DFT results

crystal & space group & case & lab value & method & remark & result \\
\hline
Ag$_2$BaSe$_4$Si & I$\bar{4}$2m, #121 & +1.5% biaxial strain in the (001) plane, other dimensions held & unstrained Ag2BaSe4Si (tetragonal, I-42m): band gap = 1.83 eV & HISS & - & computed band gap 1.61 eV \\
ordered TaSi$_{1.5}$Ge$_{0.5}$C$_2$ & I$\bar{4}$m2, #119 & -4.5% biaxial strain in the (110) plane & - & PET-OMat-S (machine-learned potential) & without LO-TO splitting & highest zone-center phonon frequency 740 cm⁻¹ \\
HfSSe$_5$Ti$_2$ & P3m1, #156 & - & - & DFT (LDA) & - & density of states within about 0.2 eV of the Fermi level 0.243 states/eV per atom \\
Ag$_4$NiRh & Pmmm, #47 & on the lattice of RhPdAg4 & - & SevenNet-0 (machine-learned potential) & without LO-TO splitting & highest zone-center phonon frequency 168 cm⁻¹ \\
As$_2$B$_3$Sb & I$\bar{4}$m2, #119 & - & - & HSE03 & - & computed band gap 1.30 eV \\
GaNbPt$_6$ & P4/mmm, #123 & - & - & DFT-r2SCAN & - & volume 15.3 Å³ per atom \\
CO$_2$ & C2, #5 & -1% biaxial strain in the (001) plane & unstrained CO2 (Pa-3): volume = 14.82 Å³/atom (150 K, diffraction) & DFT-PBEsol & - & volume 9.0 Å³ per atom \\
TiAl2 & P21/m & - & - & PBEsol+DMFT & - & largest lasting moment of a d shell in the paramagnet 0.232 μB; largest instantaneous moment of a d shell 1.667 μB; mass enhancement of the quasiparticles 1.171 \\